First-principles data

## Sr2P2O2S3 (space group No. 12)
MACE-MPA-0+D3(BJ) (machine-learned potential) results
wavenumber of the lowest-lying optical phonon at the Brillouin zone centre (negative if imaginary): -240.2 1/cm

## MgCu2GeTe3Se (space group No. 8)
PET-OMat-S (machine-learned potential) results
average volume per atom: 27.6 A^3/atom

## MoPt2-type WPt2, under uniaxial strain of -2.25% in the [100] direction
HSE06 results
computed bandgap energy: 0.00 eV

## AlPS3Se (space group No. 1), +1.6% (001) biaxial strain, out-of-plane dimension fixed
r2SCAN results
strain energy E_s: 1.780 meV/atom
direction-averaged in-plane stress σ_ip (positive for tension): 0.717 GPa

## beta-cristobalite SiO2 (space group No. 122), shear strain of +1.2% between the [110] and [001] directions
MS2 results
strain energy E_s: 0.166 meV/atom
shear stress τ: 0.284 GPa

## Lu2ScS4 (space group No. 8)
r2SCAN results
density: 5.712 g/cm^3
mean nearest-neighbor separation: 2.610 Å
a-axis lattice constant: 12.56 Å
lattice constant b: 3.773 Å
c-axis lattice parameter: 6.540 Å
conventional unit-cell parameter β: 101.1 °

## Be3HgTe4 (space group P-43m), +3% biaxial strain in the (110) plane, other dimensions held
r2SCAN results
mean nearest-neighbor separation: 2.561 Å
shortest Hg nearest-neighbour distance: 2.797 Å
maximum first-shell Hg–neighbour separation r_max: 2.797 Å

## MgLuZn (space group No. 189)
PBEsol results
average volume per atom: 20.8 A^3/atom

## InSbSe3 (space group Cmc21), +3% uniaxial strain along [100]
r²SCAN+D4 results
strain energy E_s: 5.012 meV/atom
σ (uniaxial, tension positive): 1.935 GPa

## ordered Mg0.875Hg0.125O (space group No. 65)
HSE06+BSE results
n at 589 nm including e–h interaction: 2.032

## Ga2AlAsN2 (space group No. 156)
PET-MAD-S 1.6 (machine-learned potential) results
bulk modulus: 130 GPa

## Al6AsP2Sb3 (space group No. 12)
PBEsol results
ΔE_f: -0.15 eV/atom

## antifluorite Mg2Si, +3% (110) biaxial strain, out-of-plane dimension fixed
B3LYP results
computed bandgap energy: 1.04 eV
observed: unstrained Mg2Si (anti-fluorite, Fm-3m): band gap 0.78 eV

## NbTa2Ru3 (space group No. 65)
HSE06 results
remark: doubtful: the cell and its end members may not have kept one structure
mixing enthalpy with respect to Cmmm NbTa5 and Cmmm NbRu5: -321.4 meV/atom

## HgGeSe (space group Pmn21)
PBEsol results
average volume per atom: 24.8 A^3/atom

## TaPd2Pt (space group No. 123)
PBEsol results
density of electronic states g(E) within roughly 0.2 eV on either side of the Fermi level: 1.439 states/eV per atom
average electron speed at the Fermi level: 2.242 10⁵ m/s
G_H: 67.31 GPa
E_Hill: 185.4 GPa
elastic constant C11: 348.3 GPa
elastic constant C12: 220.4 GPa

## Cs2Rb2AuI3 (space group No. 65)
WC results
remark: doubtful
hole eff. mass (directional harmonic avg.): 1.364 m₀

## Hf2SSe2Te (space group P3m1)
rVV10 results
density of electronic states g(E) within roughly 0.2 eV on either side of the Fermi level: 0.194 states/eV per atom

## GeHf2SiSb2 (space group P-4m2)
r2SCAN results
average volume per atom: 20.3 A^3/atom

## ordered Sn0.25Si0.375Ge0.375 (space group No. 6), under uniaxial strain of -1% in the [001] direction
ωB97X results
remark: doubtful
computed bandgap energy: 4.92 eV

## Co3InN (space group No. 221)
r²SCAN+rVV10 results
average volume per atom: 11.1 A^3/atom

## Sr2Mg2CdAgSn4 (space group C222)
r2SCAN results
average volume per atom: 27.3 A^3/atom

## Ga2AlN3 (space group No. 119), under uniaxial strain of +1.6% in the [110] direction, other dimensions fixed
HSE06 results
computed minimum vertical band gap: 3.605 eV
observed: Ga2AlN3 (alloy, P63mc): band gap 4.09 eV (film, photoluminescence peak)

## BaLaZn2Si2 (space group P-3m1)
SevenNet-l3i5 (machine-learned potential) results
remark: without LO-TO splitting
highest optical phonon frequency at Γ: 247 1/cm

## Nb2Pd (space group No. 129), at the lattice parameters of V2Pd
HSE06 results
density of electronic states g(E) within roughly 0.2 eV on either side of the Fermi level: 0.566 states/eV per atom

## 3R-WS2 (space group R3m), +4.5% shear strain between [1-100] and [11-20]
rev-vdW-DF2 results
mean nearest-neighbor separation: 2.400 Å
shortest W nearest-neighbour distance: 2.399 Å
maximum first-shell W–neighbour separation r_max: 2.435 Å

## ordered Nb0.5Ta0.5Mo2 (space group No. 65)
PBEsol results
polycrystalline longitudinal sound velocity: 5.940 km s⁻¹
speed of sound (shear waves, polycrystal): 3.120 km s⁻¹
elastic-constant Debye temperature T_D: 412.2 K

## BaCuGe3 (space group No. 107)
MVS results
density of electronic states g(E) within roughly 0.2 eV on either side of the Fermi level: 0.172 states/eV per atom

## Cs2TaOI4Br (space group No. 107)
SevenNet-l3i5 (machine-learned potential) results
wavenumber of the lowest-lying optical phonon at the Brillouin zone centre (negative if imaginary): -26.79 1/cm

## Rb2AgAuS2 (space group P-6m2)
r2SCAN results
ΔE_f: -0.76 eV/atom

## Zr6PtSb2 (space group No. 189)
r2SCAN results
ΔE_f: -0.83 eV/atom

## BeZn3S4 (space group P-43m), +1.6% uniaxial strain along [001]
r2SCAN results
wavenumber of the lowest-lying optical phonon at the Brillouin zone centre (negative if imaginary): 97.10 1/cm
mean electronic dielectric constant ε_∞: 5.315
polarization-averaged long-wavelength refractive index: 2.305
birefringence Δn (n_e − n_o): 0.016